Simulation summary

r2SCAN run on TaNbW6 (P4/mmm) finished: shortest Nb–W bond length = 2.77 Å, shortest Ta–W bond length = 2.77 Å, nearest-neighbour spacing d(W–W) = 2.77 Å
r2SCAN run on hexagonal Sr (P6_3/mmc, No. 194) finished: average volume per atom = 56.8 Å3/atom; vs observed: Sr (Fm-3m): volume = 56.32 Å³/atom (diffraction)
HSE06 run on monoclinic RhBiCl6 (C2, No. 5) finished: calculated direct band gap = 2.89 eV, calculated band gap in the presence of spin-orbit coupling = 2.61 eV, calculated lowest direct energy gap with spin–orbit effects = 2.80 eV
r2SCAN run on hexagonal Au3Cu2Sr (P6/mmm, No. 191) finished: elastic stiffness C11 = 124 GPa, elastic stiffness C12 = 79.6 GPa, elastic stiffness C13 = 82.2 GPa, elastic stiffness C33 = 174 GPa, elastic stiffness C44 = 40.4 GPa
r2SCAN+rVV10 run on C5H5BO4 (P21/c) finished: CBM effective mass = 10.00 m_e
r2SCAN+rVV10 run on monoclinic SnK3As3 (Cm, No. 8) finished: worst-axis resistivity scaling figure of merit ρ_0 × λ = 311 ×10⁻¹⁶ Ω m²
r2SCAN+U run on tetragonal TiGaMgO4 (P4_122, No. 91) finished: m* of holes parallel to the (001) plane = 12 m_e, hole eff. mass (c direction) = 2.4 m_e
r2SCAN run on Nb2MnPt3 (Cmmm) finished: formation enthalpy = -0.62 eV/atom